Calculated properties

La-Sr-Zn-Sn compound LaSrZn2Sn2 [#164]
functional: PET-OMat-S (machine-learned potential)
VRH shear modulus G: 30.35 GPa
aggregate Young's modulus Y (VRH): 73.83 GPa
elastic stiffness coefficient c11: 104.7 GPa
elastic stiffness coefficient c12: 21.04 GPa
elastic stiffness coefficient c13: 26.63 GPa
elastic stiffness coefficient c33: 51.33 GPa

indium sulfide InS [#164]
functional: HSE06+D3
V/N: 26.9 Å^3/atom
lab value: InS (Pnnm): volume = 23.29 Å³/atom (diffraction)